ε-FeSi [P213] (at 8 GPa) was studied in DFT (LDA), where its volume equals 10.2 A^3/atom.
hexagonal MgZn [P6̄m2, #187] was studied in DFT-PBEsol, where its volume equals 17.4 A^3/atom.
GaAlPAs [Pmm2] (+0.5% biaxial strain in the (001) plane) was studied in MACE-MPA-0 (machine-learned potential), where its volume equals 22.2 A^3/atom.
Within MACE-MPA-0 (machine-learned potential), PdAuSn8 [C222] (+0.75% biaxial strain in the (001) plane) is found to have a volume of 25.6 A^3/atom.
Within DFT-PBE, orthorhombic VO₂ [Pnma, #62] is found to have a volume of 16.0 A^3/atom. Measurements on VO2 (P21/c) find a volume of 9.79 Å³/atom (diffraction).
hexagonal Ti₃W₃SiGe₂ [P6̄2m, #189] was studied in DFT-PBEsol, where its volume equals 15.3 A^3/atom.
SnO2 [P3221] was studied in DFT (LDA), where its volume equals 14.8 A^3/atom. Experiment gives SnO2 (P42/mnm) a volume of 11.92 Å³/atom (diffraction).
beta-quartz SiO₂ (under biaxial strain of -2.4% in the (0001) plane) was studied in Tersoff (force field), where its volume equals 14.0 A^3/atom. When unstrained SiO2 (P6222) is measured, the volume is 13.23 Å³/atom (diffraction).
Within DFT-PBE, InNa2AgO2 [I4mm] is found to have a volume of 18.1 A^3/atom.
tetragonal BaSrBi₆ [P4/mmm, #123] (uniaxially strained by -1% along [100]) was studied in DFT-PBEsol, where its volume equals 31.8 A^3/atom.
Within SevenNet-l3i5 (machine-learned potential), rhombohedral PbPtF₆ [R3̄m, #166] is found to have a volume of 14.3 A^3/atom.
Within DFT-PBE, trigonal CoNiPCl [P3m1, #156] is found to have a volume of 15.9 A^3/atom.
fluorite-type PtAl2 [Fm-3m] was studied in DFT-PBE, where its volume equals 17.5 A^3/atom. In the lab, PtAl2 (Fm-3m) shows a volume of 17.20 Å³/atom (diffraction).
Within MACE-MPA-0 (machine-learned potential), trigonal SiGe [P3m1, #156] is found to have a volume of 21.8 A^3/atom.
Within PET-MAD-S 1.6 (machine-learned potential), rhombohedral Ti₄HfCN₄ [R3m, #160] is found to have a volume of 10.1 A^3/atom.
Bi2TiAlO6 [I4/m] was studied in MACE-MPA-0 (machine-learned potential), where its volume equals 11.6 A^3/atom.
Within MACE-MPA-0 (machine-learned potential), monoclinic In₂Al₄Sb₃As₃ [Cm, #8] is found to have a volume of 28.2 A^3/atom.
Ni2GeSi [Pmn21] (-1% biaxial strain in the (010) plane) was studied in PET-OMat-S (machine-learned potential), where its volume equals 12.8 A^3/atom.
Within DFT (LDA), orthorhombic TiTaSi₄ [Amm2, #38] (under biaxial strain of +0.75% in the (001) plane) is found to have a volume of 14.1 A^3/atom.
Within PET-OMat-S (machine-learned potential), tetragonal ScAuGe [P4₂22, #93] is found to have a volume of 21.9 A^3/atom. Experimentally, ScAuGe (P63mc) has a volume of 18.34 Å³/atom (diffraction).
Within PBE+D3(BJ), hexagonal GaP [P6₃/mmc, #194] is found to have a volume of 16.8 A^3/atom. In the lab, GaP (F-43m) shows a volume of 20.24 Å³/atom (diffraction).
Within DFT-PBE, trigonal GaAl₂Sb₂As [P3m1, #156] (under biaxial strain of +2% in the (101̄0) plane) is found to have a volume of 28.6 A^3/atom.
Within r2SCAN+D3(BJ)-ATM, pyrochlore Bi2Sn2O7 [Fd-3m] is found to have a volume of 13.5 A^3/atom.
Within DFT-PBEsol, monoclinic WTi₃Si₄ [Pm, #6] (uniaxially strained by +0.5% along [100]) is found to have a volume of 14.3 A^3/atom.
Within WC, CaAgZn [C2/m] (+0.75% biaxial strain in the (001) plane) is found to have a volume of 21.3 A^3/atom.
Within DFT-PBEsol, orthorhombic W₂IrPt [Pmm2, #25] is found to have a volume of 14.9 A^3/atom.
monoclinic SiC [Cm, #8] was studied in AM05, where its volume equals 10.5 A^3/atom. In the lab, SiC (R3m) shows a volume of 10.35 Å³/atom (diffraction).
FeAl [Pm-3m] (at 7.5 GPa) was studied in DFT-PBEsol, where its volume equals 11.1 A^3/atom. In the lab, FeAl (Pm-3m) at ambient pressure shows a volume of 12.32 Å³/atom (diffraction).
γ-P3N5 [Imm2] (+1.2% biaxial strain in the (001) plane) was studied in PBEsol+D3(BJ), where its volume equals 9.2 A^3/atom. Experiment gives unstrained P3N5 (Imm2) a volume of 9.25 Å³/atom (diffraction).
Within GFN1-xTB (tight binding), orthorhombic W₂TiMoSe₈ [Pmm2, #25] (at a pressure of 0.5 GPa) is found to have a volume of 18.8 A^3/atom.
Within DFT-PBE, orthorhombic MgZn₃O₄ [Pmm2, #25] is found to have a volume of 12.3 A^3/atom.
hexagonal Ni₂AsSb [P6̄m2, #187] (at a pressure of 4 GPa) was studied in DFT-PBEsol, where its volume equals 15.0 A^3/atom.